{"compound": "HgMg₂Pt", "space_group": "Fm-3m", "system": "(3 3 1) surface", "method": "r²SCAN", "work function [eV]": 4.07}
{"compound": "BiIn3Te2", "space_group": "P-3m1", "system": "(01-11) surface", "method": "r2SCAN+rVV10", "work function [eV]": 4.30}
{"compound": "Pt2ZrO4", "space_group": "I41/a", "system": "temperature: 300, grain: 50", "method": "Boltzmann equation in PET-MAD, on a structure that the potential relaxed and DFT didn't", "share of the lattice thermal conductivity that is tunnelling between modes at 300 K by the Boltzmann equation in a learned potential [%]": 1.96, "share of the heat-carrying phonons' scattering that is by four-phonon collisions at 300 K by the Boltzmann equation in a learned potential [%]": 3.0, "free path beyond which half of the heat is carried at 300 K by the Boltzmann equation in a learned potential [nm]": 70.0, "lattice thermal conductivity along a at 300 K by the Boltzmann equation in a learned potential [W/(m K)]": 15.95, "lattice thermal conductivity along b at 300 K by the Boltzmann equation in a learned potential [W/(m K)]": 15.95, "lattice thermal conductivity along c at 300 K by the Boltzmann equation in a learned potential [W/(m K)]": 11.82}
{"compound": "layered CoLiO₂", "observed": "formation enthalpy = -679.6 kJ/mol (powder, 300 K)", "method": "r2SCANh", "energy of formation [eV/atom]": -1.81}
{"compound": "Ag₃HgO₄V", "space_group": "P1", "method": "r²SCAN", "net moment [μB/atom]": 0.00}
{"compound": "Pd₂S₄Th", "space_group": "I4₁/a", "method": "r²SCAN", "shear modulus [GPa]": 26, "Young's modulus [GPa]": 72}
{"compound": "SiTc₄Y", "space_group": "Cmcm", "method": "r2SCAN+rVV10", "energy of formation [eV/atom]": -0.35}
{"compound": "Cs₂OTe₂", "space_group": "Cc", "system": "(1 1 0) surface", "method": "r2SCAN+rVV10", "remark": "perhaps lowered by a distortion", "surface energy [J/m2]": 0.25}
{"compound": "AlGaGe₂Si₄Te₂", "space_group": "R3m", "method": "HSE", "calculated least direct gap [eV]": 1.49}
{"compound": "AlCaSi", "space_group": "Pnma", "method": "r2SCAN, from the optical spectrum", "plasma energy of the free electrons [eV]": 3.74}
{"compound": "CrTiNbO6", "space_group": "P3", "method": "r²SCAN", "density [g/cm³]": 5.11, "energy above competing phases [meV/atom]": 36, "cohesive energy [eV/atom]": 6.40}
{"compound": "AsSScSe₂", "space_group": "Pnma", "method": "HSE", "calculated band gap [eV]": 1.36}
{"compound": "TcTeV", "space_group": "F-43m", "method": "HSE06, on the structure from r2SCAN+rVV10, of the electrons alone, at long wavelengths", "birefringence in HSE06": 0.000, "refractive index in HSE06": 4.900}
{"compound": "InO₃Rh", "space_group": "R-3", "method": "r²SCAN", "energy of formation [eV/atom]": -1.31}
{"compound": "CoIr₂MgSb₃TaV", "space_group": "Cm", "method": "r²SCAN", "calculated least direct gap [eV]": 1.12}
{"compound": "As₆HfMoTa₄", "space_group": "P3m1", "method": "r²SCAN", "shear modulus [GPa]": 110, "Young's modulus [GPa]": 272}
{"compound": "C₆La₂Sr", "space_group": "P2₁", "method": "r²SCAN", "energy of formation [eV/atom]": -0.31}
{"compound": "(B3P4H16)(BF4)", "space_group": "Cm", "method": "r2SCAN+rVV10", "net moment [μB/atom]": 0.00}
{"compound": "K4Pr2Se3S4", "space_group": "P2", "method": "HSE", "remark": "4f levels left out", "calculated least direct gap [eV]": 1.93, "calculated band gap with spin-orbit coupling [eV]": 1.64}
{"compound": "Bi₂HfNb", "space_group": "Amm2", "method": "r2SCAN+D4", "volume [Å³/atom]": 23.3}
{"compound": "Ir₂Y₄Zr", "space_group": "C2/c", "method": "r²SCAN", "volume [Å³/atom]": 25.4}
{"compound": "AsB₂P", "space_group": "P-4m2", "method": "r2SCAN+rVV10", "volume [Å³/atom]": 12.6}
{"compound": "B₂CoIrLa₂", "space_group": "P2₁", "method": "r²SCAN", "volume [Å³/atom]": 18.1}
{"compound": "BHf₃Si₃Ta₂", "space_group": "P6₃/mcm", "method": "r²SCAN", "density [g/cm³]": 11.65, "energy above competing phases [meV/atom]": 24, "cohesive energy [eV/atom]": 6.97, "states at Fermi level [per eV per atom]": 0.26}